DFT results

| crystal | symmetry | system | observed | theory | remark | top zone-centre optical mode [cm^-1] |
|---|---|---|---|---|---|---|
| GaAlNP | P3m1 | +2.4% uniaxial strain parallel to [11-20] | - | DFT-PBEsol | without LO-TO splitting | 663 |
| K2LiSb | Cmcm | - | - | PET-OMAD-S (machine-learned potential) | without LO-TO splitting | 444 |
| Mg4Zn3O7 | R-3m | R-3m order with 43% unlike pairs | - | MACE-MPA-0 (machine-learned potential) | without LO-TO splitting | 572 |
| ordered Ge0.25Si0.75 | C2 | - | Ge0.25Si0.75 (diamond-type random alloy, Fd-3m): highest zone-centre phonon 502 cm⁻¹ (film, 300 K, Raman scattering) | Tersoff (force field) | without LO-TO splitting | 563 |
| SiHfO4 | Cmmm | - | SiHfO4 (I41/amd): highest zone-centre phonon 1022 cm⁻¹ (powder, Raman spectroscopy) | DFT-PBEsol | without LO-TO splitting | 853 |
| Mg2GeSiO6 | R3 | - | - | MACE-MPA-0 (machine-learned potential) | without LO-TO splitting | 712 |
| Pd2LiAg3H4 | Amm2 | - | - | PET-OMat-S (machine-learned potential) | without LO-TO splitting | 1533 |
| GeSiO2S2 | C2 | - | - | SevenNet-l3i5 (machine-learned potential) | without LO-TO splitting | 992 |
| wurtzite cadmium telluride | - | - | CdTe (F-43m): highest zone-centre phonon 141 cm⁻¹ (Raman scattering) | DFT-PBE | without LO-TO splitting | 135 |
| PdCuSn2 | Pnnm | - | - | MACE-MPA-0 (machine-learned potential) | without LO-TO splitting | 207 |
| TiNbCu3 | I4mm | - | - | PET-OMat-S (machine-learned potential) | without LO-TO splitting | 244 |
| LaYAl2Se6 | R32 | - | - | DFT-PBEsol | without LO-TO splitting | 314 |
| NaCl-type strontium sulfide | - | +3% uniaxial strain parallel to [001] | unstrained SrS (Fm-3m): zone-centre TO phonon 185 cm⁻¹ | PET-MAD-S 1.6 (machine-learned potential) | without LO-TO splitting | 196 |
| hcp Ni | P63/mmc | - | - | PET-OMat-S (machine-learned potential) | without LO-TO splitting | 292 |
| bismuth telluride | - | sheet, biaxially strained in plane by +1.5% | - | DFT (r2SCAN) | without LO-TO splitting | 142 |
| Cd2Zn2S3Se | P3m1 | - | - | PET-OMAD-S (machine-learned potential) | without LO-TO splitting | 326 |
| NbSiC2 | P63mc | - | - | PET-MAD-S 1.6 (machine-learned potential) | without LO-TO splitting | 772 |
| lithium hydroxide | P4/nmm | +1.5% uniaxial strain parallel to [100] | unstrained LiOH (P4/nmm): highest zone-centre phonon 3678 cm⁻¹ (powder, infrared absorption) | PBE+D3(BJ) | without LO-TO splitting | 3779 |
| InSc2AlN4 | P-4m2 | (001) biaxial strain, ε = +0.75% | - | DFT-PBEsol | without LO-TO splitting | 660 |
| delta′-LiAl3 | - | - | - | DFT (r2SCAN) | without LO-TO splitting | 373 |
| ZrTaB2 | P4/mmm | - | - | MACE-MPA-0 (machine-learned potential) | without LO-TO splitting | 580 |
| Nb2S5 | I4/mmm | - | - | SevenNet-l3i5 (machine-learned potential) | doubtful: it relaxed to a cell whose proportions differ from the given one's by over 8%; without LO-TO splitting | 480 |
| Sc2ZnSn | P4/mmm | - | - | SevenNet-l3i5 (machine-learned potential) | doubtful: it relaxed to a cell whose proportions differ from the given one's by over 8%; without LO-TO splitting | 155 |
| MgZnO2 | P4/mmm | - | - | LDA+U | without LO-TO splitting | 520 |